First-principles data

When B2 TiRu (space group Pm-3m, no. 221) (-1.5% uniaxial strain along [111]) is calculated with SevenNet-l3i5 (machine-learned potential), the atomic volume is 14.6 Å³ per atom. When unstrained TiRu (Pm-3m) is measured, the volume is 14.42 Å³/atom (diffraction).

We ran r²SCAN on Cd1 Cu3 Ga1 Mg1 (space group P63mc, no. 186) and found that its atomic volume is 14.6 Å³ per atom.

We ran PET-OMAD-S+D3(BJ) (machine-learned potential) on Mo1 S1 Se3 W1 (space group P21/m, no. 11) (at 1.5 GPa) and found that its atomic volume is 17.9 Å³ per atom.

When Sr2AuAsO6 (space group C2/m) (-0.75% biaxial strain in the (010) plane) is calculated with HSE, the atomic volume is 13.0 Å³ per atom.

When HfTiNi2Ge4 (space group P4mm) is calculated with r²SCAN, the atomic volume is 15.1 Å³ per atom.

When Cs2 O4 U1 (space group Cmmm, no. 65) is calculated with PBEsol+U, the atomic volume is 26.2 Å³ per atom.

When Ba2 O6 Sb1 Tl1 (space group Fm-3m, no. 225) (-1.5% biaxial strain in the (001) plane) is calculated with GGA-PBEsol, the atomic volume is 14.6 Å³ per atom.

We ran PBE+U on Ba2 Gd1 Mo1 O6 (space group P-1, no. 2) and found that its atomic volume is 15.5 Å³ per atom.